## Ni3V2O8 in Cmce
PBE+U results
bulk elastic modulus: 122 GPa
experiment: bulk modulus 139 GPa (orthorhombic, kagome staircase, 298 K, third-order Birch-Murnaghan fit, hydrostatic data to 7.6 GPa, high-pressure powder XRD)

## A15 Nb$_3$Sn in Pm-3n
PBE+D3 results
bulk elastic modulus: 177 GPa
experiment: bulk modulus 160 GPa (300 K)

## CoSb3 in Im-3
revPBE results
bulk elastic modulus: 80 GPa
experiment: bulk modulus 90 GPa (skutterudite)

## V2GeC in P63/mmc
vdW-DF2 results
bulk elastic modulus: 143 GPa
experiment: bulk modulus 165 GPa (MAX phase)

## chalcopyrite CuGaS2 in I-42d, on the r2SCAN structure
RPA results
bulk elastic modulus: 81 GPa
experiment: bulk modulus 96 GPa

## rock salt NaI
r²SCAN0 results
bulk elastic modulus: 17 GPa
experiment: bulk modulus 16.1 GPa (295 K, average of room-temperature measurements in Landolt-Börnstein)

## cubic Sr in Fm-3m
LAK results
bulk elastic modulus: 12 GPa
experiment: bulk modulus 12.08 GPa (298 K, isothermal)

## cubic NbN
PBE+D3 results
bulk elastic modulus: 328 GPa
experiment: bulk modulus 319 GPa (on a polycrystal)

## LiCrGe2O6 in P21/c
vdW-DF2 results
bulk elastic modulus: 93 GPa

## cubic ThO$_2$ in Fm-3m
B3LYP results
bulk elastic modulus: 191 GPa
experiment: bulk modulus 193 GPa (298 K)

## B2 RuAl in Pm-3m
BEEF-vdW results
bulk elastic modulus: 200 GPa
experiment: bulk modulus 208 GPa

## C-type Sc$_2$O$_3$
PBEsol, Reuss's bound at 300 K, on the crystal relaxed again in that results
bulk elastic modulus: 172 GPa
experiment: bulk modulus 154 GPa